With hybrid DFT (HSE06), we obtain for Nb6TiPt (Pm-3) a formation energy from the elements of -0.3 eV per atom.

Calculations on C15 NbCo2 (Fd-3m) with DFT (PBEsol) yield an average volume per atom of 12 Å³/atom. When it is measured, the volume is 12.95 Å³/atom (diffraction).

With vdW-DF-cx, we obtain for Mg3NBi (Pm-3m) a hole effective mass m_h* harmonically averaged over directions of 0.130 m0.

Calculations on MnPt5 (Cmmm) with HSEsol yield an average volume per atom of 15 Å³/atom.

With hybrid DFT (HSE06), we obtain for SrCaMgPAs (Cmc2_1) (1.5 GPa) a calculated band-gap energy of 1.7 eV.

With vdW-DF-cx, we obtain for Sr2Mo4SiGe3C2 (I4mm) a density of states within about 0.4 eV of the Fermi energy of 0.493 states/eV per atom.

With hybrid DFT (HSE06), we obtain for HfZrSi (Ima2) (remark: without LO-TO splitting) a maximum zone-center phonon frequency (no LO-TO splitting) of 344 cm^-1.

With r²SCAN+D3(BJ), we obtain for La2Pt2IBr (C2/m) a highest Γ-point phonon frequency of the simulation cell of 173.4 cm^-1 and an enthalpy of mixing ΔH_mix from the P-3m1 end members LaPtI and LaPtBr of 1.085 meV per atom.

Calculations on HfSnPtS6 (P312) with vdW-DF yield a calculated band-gap energy of 1.1 eV.

Calculations on NaLiGa2S4 (I-4) with DFT (PBEsol) yield a lowest zone-center optical phonon frequency (negative if imaginary) of 95.73 cm^-1, an average high-frequency dielectric constant of 4.827, a n_∞ (orientational average) of 2.197 and a linear birefringence (e-ray index minus o-ray index) of 0.034.

With DFT (r2SCAN), we obtain for LaTiPt2Ge2 (P-3m1) an out-of-plane (c-axis) ρλ product of 15.67 10⁻¹⁶ Ω m².

With hybrid DFT (HSE06), we obtain for SrSiSO6 (P312) (remark: doubtful) a hole effective mass m_h* harmonically averaged over directions of 4.809 m0.

Calculations on Sr2Si3Al5 (P-4m2) (on the lattice of Sr2Ga3Al5) with HISS (remark: doubtful) yield a density of states within about 0.2 eV of the Fermi energy of 0.339 states/eV per atom.

With DFT (PBEsol), we obtain for TiRu2Ge (Fm-3m) a ν_VRH of 0.285, a longitudinal acoustic velocity (polycrystalline average) of 6.547 km s⁻¹, an aggregate shear-wave velocity V_S of 3.592 km s⁻¹ and a Θ_D (elastic) of 499.6 K. When TiRu2Ge (Fm-3m) is measured, the Debye temperature is 487 K (polycrystal, calorimetric, low-temperature heat capacity).

With DFT (r2SCAN), we obtain for PbTl2Se2O8 (R-3m) a calculated smallest valence-to-conduction band gap at the same k-point of 4.267 eV.

Calculations on TaRhPtPd (I-4m2) with DFT-LDA yield a density of states within about 0.2 eV of the Fermi energy of 0.608 states/eV per atom and an average v_F of 3.786 10⁵ m/s.

With MACE-MPA-0 (machine-learned potential), we obtain for Ta4AlGa3B4 (Cm) a bulk modulus of 201 GPa.

Calculations on CdMgSSe (Cm) with DFT (r2SCAN) yield a calculated smallest valence-to-conduction band gap at the same k-point of 2.210 eV.

With DFT (r2SCAN), we obtain for V2Nb4C3 (P-3m1) a calculated band-gap energy of 0.0 eV.

With SevenNet-0 (machine-learned potential), we obtain for ZnHOF (R3m) (R3m symmetry prior to optimization) a formation energy from the elements of -1.7 eV per atom.

With DFT (PBEsol), we obtain for Ga2InNSb2 (Imm2) a formation energy from the elements of 0.0 eV per atom.

With EAM (force field), we obtain for PdPt3Ag (C2/c) a Hill shear modulus of 62.41 GPa, a Young's modulus E in the Hill approximation of 172.7 GPa, a ν_VRH of 0.383, a longitudinal acoustic velocity (polycrystalline average) of 4.313 km s⁻¹, an aggregate shear-wave velocity V_S of 1.876 km s⁻¹ and a Θ_D (elastic) of 255.9 K.

With optB88-vdW, we obtain for ScMnAsO (P4/nmm) an average volume per atom of 14 Å³/atom.

With DFT (PBEsol), we obtain for NbVRh4Sn2 (Cmmm) (remark: not the ground state) a formation energy from the elements of -0.5 eV per atom.

With DFT (PBEsol), we obtain for TiAl3 (P63/mmc) an aggregate shear-wave velocity V_S of 4.597 km s⁻¹ and a Θ_D (elastic) of 607.7 K. Measurements on TiAl3 (I4/mmm) find a Debye temperature of 681 K (single crystal, 295 K, from elastic constants, ultrasonic velocities).

Calculations on CdZn4S4Te (R3m) with PET-MAD-S 1.6+D3(BJ) (machine-learned potential) yield a Hill shear modulus of 26.67 GPa, a Young's modulus E in the Hill approximation of 70.56 GPa, a c11 of 102.2 GPa, a c12 of 49.62 GPa, a c13 of 41.99 GPa and a c33 of 126.5 GPa.

With hybrid DFT (HSE06), we obtain for LaYInCd (F-43m) a lowest zone-center optical phonon frequency (negative if imaginary) of 90.57 cm^-1.

With DFT (r2SCAN), we obtain for WPtCu (P4/nmm) ((110)-plane biaxial strain: +2%, cell clamped out of plane) (remark: without LO-TO splitting) a maximum zone-center phonon frequency (no LO-TO splitting) of 206 cm^-1.

Calculations on ordered MgS0.4Te0.6 (I-4m2) ([110]–[001] shear strain: +3.6%) with DFT (r2SCAN) yield an average nearest-neighbor distance ⟨d_NN⟩ of 2.628 Å, a shortest Mg–X distance (X in the first shell) of 2.485 Å and a distance from Mg to its farthest first-shell neighbor of 2.785 Å.

Calculations on Pb2ZnSSe2 (Imm2) with DFT (r2SCAN) yield a lowest zone-center optical phonon frequency (negative if imaginary) of -101.9 cm^-1.

Calculations on Nb4Au (Fmmm) with DFT (PBEsol) yield a Θ_D (elastic) of 273.8 K.

Calculations on Ca2Cu2SbAs (Imma) with r²SCAN+SOC yield a formation energy from the elements of -0.8 eV per atom.